1. ferberite (WFeO4): MACE-MPA-0 (machine-learned potential) average volume per atom 12.1 Å³ per atom [experiment: volume 11.31 Å³/atom (diffraction)]